According to DFT-r2SCAN, ordered Al0.375In0.125Ga0.5Sb in P1, #1 has a hole mass (harmonic mean over directions) of 0.134 m_e.
According to DFT-PBEsol, the (110) surface plane of thortveitite (scandium pyrosilicate) (5.1 Å film) has an electron affinity of 3.2 eV.
At the DFT-PBE level, the (100) surface plane of WMnAs in P4/nmm, #129 (9.4 Å film) (remark: doubtful) shows a surface energy of 1.7 J/m².
According to DFT-PBEsol, SnPb2GeSe2S2 in Pm has a mean distance from Ge to its 6 nearest neighbours of 2.908 Å and a mean distance from Pb to its 6 nearest neighbours of 2.958 Å.
According to DFT-PBE, a Va_N[0] center in Ta2NbN3 in R32, #155 (24-atom cell, from the pure elements) (remark: doubtful: it includes the strain energy of another functional's geometry) has a defect formation energy of 4.6 eV.
At the r2SCAN+SOC level, the (001) surface of IrPtSi2 in P21/m (6.0 Å film) shows a density of states within about 0.2 eV of the Fermi level of 0.346 states/eV per atom.
At the DFT-PBE level, HfZrN in Pmn21, #31 (remark: without LO-TO splitting) shows a top optical phonon of 537 cm⁻¹.
At the DFT (LDA) level, iron hemiboride in I4/mcm, #140 shows a density of states within about 0.2 eV of the Fermi level of 0.744 states/eV per atom, a spin polarisation near the Fermi level of -19.77 % and a largest spin moment on one atom of 1.879 μB. When it is measured, the ordered moment is 1.9 μB (tetragonal CuAl2-type, for Fe).
According to DFT-PBEsol, a neutral Se vacancy in chalcopyrite CuGaSe2 in I-42d (32-atom cell, from the pure elements) has a defect formation energy of 2.6 eV.
At the DFT-PBEsol level, a sheet of VCrCl6 (remark: doubtful: the cell and its end members may not have kept one structure) shows an energy of mixing from CrCl3 and VCl3 as such sheets of 14.03 meV/atom.
At the optB88-vdW level, B substituting for C (site 1 of 2) in Si5C2Ge3 in Cm (1 in 6) (remark: doubtful: it includes the strain energy of another functional's geometry) shows a substitution energy of -1.5 eV.
According to DFT-PBE, a N_C center (next to 2 Mo, 1 Nb and 3 Zr) in Zr2NbMoC4 in P-1, #2 (1 in 16) has a density of states within about 0.4 eV of the Fermi level of 0.340 states/eV per atom.
At the DFT-PBEsol level, the (110) surface plane of Zr2PtCu in P4/mmm, #123 (9.4 Å film) shows a mean distance to the nearest neighbour of 2.705 Å, a distance between the film's outermost nuclei of 7.233 Å and a shortest distance between two atoms of 2.685 Å.
According to HSE06@PBE, diarsenic trisulfide in P-1, #2 has a calculated smallest direct gap of 2.647 eV. In experiments on As2S3 (phase not stated), the smallest direct gap is 2.9 eV (single crystal, optical absorption and reflectivity).
At the rev-vdW-DF2 level, the (001) surface of orthorhombic BaCl2 in Pnma (4.7 Å film) (remark: doubtful: it includes the strain energy of another functional's geometry) shows a surface energy of 0.3 J/m².
At the DFT-PBEsol level, the (001) surface plane of Ta2WSi6 in C222, #21 (19.7 Å film) shows a density of states within about 0.2 eV of the Fermi level of 0.480 states/eV per atom.